DFT results

| crystal | space group | experiment | theory | result |
|---|---|---|---|---|
| orthorhombic NiCu5Au6 | Immm | - | r²SCAN | ε_2^inter(0.5 eV) 50; ε_2^inter(0.75 eV) 22; ε_2^inter(1 eV) 24; ε_2^inter(1.25 eV) 22; ε_2^inter(1.5 eV) 15; ε_2^inter(2 eV) 11 |
| tetragonal BaSnAs | P4/nmm | - | r2SCAN+rVV10 | plasma energy 3.70 eV; Fermi-surface rms average of v_F 6.95 ×10⁵ m/s; ρλ 28.5 ×10⁻¹⁶ Ω m²; minimum plasma frequency 2.03 eV; max. plasma freq. 4.30 eV; best-axis ρλ 22.6 ×10⁻¹⁶ Ω m² |
| Sn5Po6 | C2/m | - | r2SCAN+rVV10 | formation energy per atom -0.11 eV/atom |
| triclinic CsAg2MoBr8 | P-1 | - | r2SCAN+U+rVV10 | V_zz(Mo) -1.46 ×10²¹ V/m²; electric field gradient asymmetry η at the molybdenum nucleus 0.52; Mo quadrupolar coupling magnitude 0.778 MHz; frequency of the uppermost Mo NQR line 0.223 MHz |
| tetragonal Zr2Co2Au | P4/mbm | - | r²SCAN | normalized volume derivative of the magnetic moment, (V/M)(dM/dV) 1.73; hydrostatic bulk modulus 146 GPa |
| tetragonal SrCaPd5As2 | P4/mmm | - | r²SCAN | cell volume per atom 18.9 Å^3/atom |
| orthorhombic LiInSe2 | - | - | r2SCAN+rVV10 | bulk modulus 35 GPa |
| tetragonal LaCu2GaSi | I4mm | - | r²SCAN | ε_2^inter(0.5 eV) 17; ε_2^inter(0.75 eV) 26; ε_2^inter(1 eV) 21; ε_2^inter(1.25 eV) 17; ε_2^inter(1.5 eV) 14; ε_2^inter(2 eV) 14 |
| monoclinic C12H10Br2CdN4S2 | C2/c | - | r2SCAN+rVV10 shifted to the HSE06 gap | theoretical offset of the absorption onset above the band gap 0.07 eV; photon energy hν at the 10 per micron onset of direct absorption 4.27 eV; direct-transition absorption coefficient α(589 nm) 0.00 per μm; ideal solar cell efficiency η (thickness L = 0.5 μm, direct absorption) 14.3 % |
| monoclinic CaWN3 | C2/m | - | HSE06 | theoretical band gap 2.36 eV |
| rhombohedral Sc3Pd4 | R-3 | - | r²SCAN | PDOS(E_F) of scandium 3d orbitals per eV per atom of Sc 0.62; PDOS(E_F) of palladium 4d orbitals per eV per atom of Pd 0.10 |
| orthorhombic MoO(PO4) | Pnma | MoO(PO4) (P4/n): Néel temperature = 16.2 K (by neutron diffraction, on a single crystal), Curie-Weiss temperature = -4 K (give or take 1, in the basal plane, from the magnetic susceptibility, on a single crystal) | r2SCAN+U | T_N 8.7 K; T_MF 26 K; Θ_CW -24 K; magnon bandwidth 14 meV; maximum spin wave speed c_max 5.5 km s⁻¹; slowest magnon speed 1.7 km s⁻¹ |
| orthorhombic Sr4Pd5ZnP6 | Immm | - | r²SCAN | PDOS(E_F) of strontium 4d orbitals per eV per atom of Sr 0.20; PDOS(E_F) of palladium 4d orbitals per eV per atom of Pd 0.24; PDOS(E_F) of zinc 3d orbitals per eV per atom of Zn 0.009; PDOS(E_F) of phosphorus 3p orbitals per eV per atom of P 0.28 |
| Ba2SrPd | Immm | - | r2SCAN+rVV10 | mean net atomic charge of Ba from Bader analysis 0.77 e; mean net atomic charge of Sr from Bader analysis 0.45 e; mean net atomic charge of Pd from Bader analysis -1.99 e |
| triclinic C14H26CoO20S2 | P-1 | - | r2SCAN+U+rVV10 | saturation magnetic polarisation J_s 0.061 T |
| Ba2TiVS6 | P-3m1 | - | r²SCAN | occupied S 3p band center relative to the valence band maximum -2.69 eV |